r²SCAN gives rutile SnO2 (space group P4_2/mnm) (+2.4% [100] uniaxial strain) (remark: without LO-TO splitting) a highest zone-center phonon of 754 cm-1. In experiments on unstrained SnO2 (rutile, P42/mnm), the highest zone-centre phonon is 779.5 cm⁻¹ (powder, 80 K, Raman spectroscopy).

HSE gives Ga2Al2As3Sb (space group Cmm2) (+2% uniaxial strain along [010]) (remark: without LO-TO splitting) a highest zone-center phonon of 360 cm-1.

GGA-PBEsol predicts that cubic HfCo2Ga (space group Fm-3m) (-3% [111] uniaxial strain) (remark: without LO-TO splitting) has a highest zone-center phonon of 248 cm-1.

BEEF-vdW gives hexagonal MnSe2 (space group P6_3/mmc) (remark: not the ground state; without LO-TO splitting) a highest zone-center phonon of 263 cm-1.

PET-OMat-S (machine-learned potential) gives CrZnAl2 (space group I-4m2) (remark: without LO-TO splitting) a highest zone-center phonon of 343 cm-1.

r²SCAN gives zinc-blende BeSe (space group F-43m) (-2.4% biaxial strain in the (111) plane) (remark: without LO-TO splitting) a highest zone-center phonon of 528 cm-1. As measured, BeSe (F-43m) has a highest zone-centre phonon of 501 cm⁻¹ (film, Raman scattering).

PET-OMat-S (machine-learned potential) gives Pd2AuIn (space group P4/mmm) (remark: without LO-TO splitting) a highest zone-center phonon of 170 cm-1.

HSE predicts that tetragonal V2In (space group I4/mmm) (remark: without LO-TO splitting) has a highest zone-center phonon of 321 cm-1.

rev-vdW-DF2 predicts that rhombohedral HfTeHBr (space group R3m) (remark: without LO-TO splitting) has a highest zone-center phonon of 1011 cm-1.

r2SCAN+D3(BJ) predicts that rhombohedral F (space group R-3m) (remark: without LO-TO splitting) has a highest zone-center phonon of 1036 cm-1.

r²SCAN predicts that rhombohedral Ta4Mo (space group R-3m) (+1.5% [11-20] uniaxial strain) (remark: without LO-TO splitting) has a highest zone-center phonon of 210 cm-1.

r²SCAN predicts that cubic Cs4ClBr3 (space group Pm-3m) (remark: without LO-TO splitting) has a highest zone-center phonon of 82 cm-1.